- orthorhombic CuGeNO (#26), (110) surface plane, 8.4 Å thick film: DFT-PBEsol work function 5.40 eV
- tetragonal LaHfRh$_2$ intermetallic (#123): PET-MAD-S 1.6 (machine-learned potential) Hill-averaged shear modulus G$_H$ 26.26 GPa, Young's modulus (Voigt–Reuss–Hill average) 73.77 GPa, elastic stiffness constant C$_{11}$ 181.0 GPa, elastic stiffness constant C$_{12}$ 108.3 GPa, elastic stiffness constant C$_{13}$ 99.37 GPa, elastic stiffness constant C$_{33}$ 187.0 GPa
- cubic Ra$_2$CaSeO$_6$ (#225), (110) surface plane, 5.9 Å thick film: DFT (r2SCAN) CBM depth below vacuum 2.70 eV
- ordered Hf$_{0.6}$Ti$_{0.4}$S$_2$, substitutional selenium on the sulfur site (site 3 of 5) in a sheet, 1 of 20 replaced: r²SCAN+D3(BJ) ionization energy 6.40 eV
- trigonal barium vanadium fluoride BaV$_2$F$_6$ (#162), (11$\bar{2}$0) surface plane, 8.3 Å thick film: DFT-PBEsol (remark: not the ground state) CBM depth below vacuum 2.47 eV
- phi-AgIn$_2$, substitutional tantalum on the silver site, 1 of 8 replaced: DFT-PBEsol energy of substitution 1.46 eV
- rhombohedral scandium indium selenide Sc$_2$InSe (#166): DFT (r2SCAN) enthalpy of formation -1.15 eV atom⁻¹
- monoclinic palladium tin selenide PdSnSe$_3$ (#12), neutral missing palladium atom, 30-atom supercell: TASK net magnetic moment of the simulation cell (spin only) 2 Bohr magnetons, largest local spin magnetic moment μ$_{spin}$ 0.300 Bohr magnetons
- tetragonal LaGa$_6$Al intermetallic (#123), neutral hydrogen in an interstitial position, 32-atom supercell: hybrid DFT (HSE06) electronic density of states near the Fermi level (within about 0.4 eV) 0.286 states/eV per atom
- monoclinic Pt$_3$Au$_2$Cu$_4$ intermetallic (#12), neutral copper on the platinum site (next to 3 Au, 6 Cu and 3 Pt), 36-atom simulation cell, with respect to the elemental phases: PET-OMat-S (machine-learned potential) formation enthalpy -0.09 eV
- trigonal MnSbTe (#156): rVV10 net magnetization 0.90 μB/atom
- LaIr3Pt2 (P6/mmm): DFT (r2SCAN) cell parameter a 5.365 Å, c 4.347 Å
- Sb4Se3 (R-3m), neutral Se vacancy (6-fold site), 28-atom cell, Sb-rich: OFR2 (remark: doubtful: it includes the strain energy of another functional's geometry) formation enthalpy 1.52 eV
- monoclinic YHOSe (#11), (110) surface plane, 12.5 Å thick film: SevenNet-0 (machine-learned potential) surface energy σ 0.75 J m⁻²
- orthorhombic yttrium indium sulfide Y$_3$InS (#63): hybrid DFT (HSE06) electronic density of states near the Fermi level (within about 0.4 eV) 0.587 states/eV per atom
- Li2WO4 (R-3): DFT-PBEsol direction-averaged optical dielectric constant 2.815, directionally averaged long-wavelength refractive index 1.678, Δn (n$_e$ − n$_o$) 0.002; vs measured: refractive index 1.658 (powder, at 589 nm, in the basal plane, grain immersion)
- trigonal zinc hafnium nitride ZnHfN$_2$ (#156), (11$\bar{2}$0) surface plane, 8.1 Å thick film: DFT (r2SCAN) calculated bandgap 2.42 eV
- monoclinic scandium indium gallium nitride ScInGaN$_3$ (#9), neutral missing indium atom, 36-atom simulation cell, with respect to the elemental phases: DFT (r2SCAN) formation enthalpy 6.25 eV
- tetragonal AuCu$_3$Al$_2$ intermetallic (#141), (001) surface plane, 17.2 Å thick film: BEEF-vdW work function 4.71 eV
- Ba2ZrTiO6 (Fm-3m), neutral F interstitial, 30-atom cell, from the pure elements: SOGGA (remark: doubtful: it includes the strain energy of another functional's geometry) formation enthalpy 0.25 eV
- monoclinic potassium sodium indium bromide K$_2$NaInBr$_4$ (#10), substitutional lead on the indium site, 1 of 4 replaced: mBEEF net magnetic moment of the simulation cell (spin only) 0.998 Bohr magnetons, largest local spin magnetic moment μ$_{spin}$ 0.320 Bohr magnetons
- trigonal ordered PtS$_{0.2}$Se$_{1.8}$ (#156), neutral missing selenium atom (site 2 of 9), 60-atom simulation cell, with respect to the elemental phases: HSE06+D3(BJ) (remark: doubtful: it includes the strain energy of another functional's geometry) formation enthalpy 2.56 eV
- SnGe (P-6m2), Si substituting for Ge (site 3 of 3), 16.7% Si: MS-B86bl calculated gap between the highest occupied and lowest unoccupied levels 0.000 eV
- rhombohedral SnGe$_3$S$_2$Se$_2$ (#160), neutral tin on the germanium site (site 2 of 3), 32-atom simulation cell, with respect to the elemental phases: DFT (r2SCAN) (remark: doubtful: it relaxed to a cell whose proportions differ from the given one's by over 8%) formation enthalpy -0.35 eV
- monoclinic Mg$_4$RuRhIrAu (#10): DFT (r2SCAN) calculated density 9.416 g/cc, mean nearest-neighbor separation 2.662 Å, cell parameter a 7.655 Å, b-axis lattice constant 4.413 Å, c 7.658 Å, lattice parameter β (conventional cell) 109.7 °
- MoPt2 (Immm), (100) surface, 6.9 Å film: DFT-PBEsol calculated bandgap 0.00 eV
- monoclinic WMo$_{10}$ intermetallic (#12), (100) surface plane, 4.8 Å thick film: r²SCAN+SOC work function 4.18 eV
- rhombohedral SrGe$_2$ (strontium digermanide) (#166), (11$\bar{2}$0) surface plane, 8.2 Å thick film: DFT (r2SCAN) ionization energy 3.26 eV
- orthorhombic Ru$_2$Ni$_3$Al$_5$ intermetallic (#65), (100) surface plane, 8.1 Å thick film: HISS (remark: doubtful: it includes the strain energy of another functional's geometry) surface energy σ 2.31 J m⁻²
- tetragonal ScHfPt$_6$ intermetallic (#123), neutral missing hafnium atom, 32-atom simulation cell, with respect to the elemental phases: DFT (r2SCAN) (remark: doubtful: it includes the strain energy of another functional's geometry) formation enthalpy 5.28 eV
- TiTaW (P3m1): EAM (force field) (remark: without LO-TO splitting) highest-frequency Γ mode without LO–TO splitting 268 cm⁻¹
- orthorhombic TiPt$_2$ intermetallic (#71), (010) surface plane, 7.5 Å thick film: hybrid DFT (HSE06) calculated bandgap 0.00 eV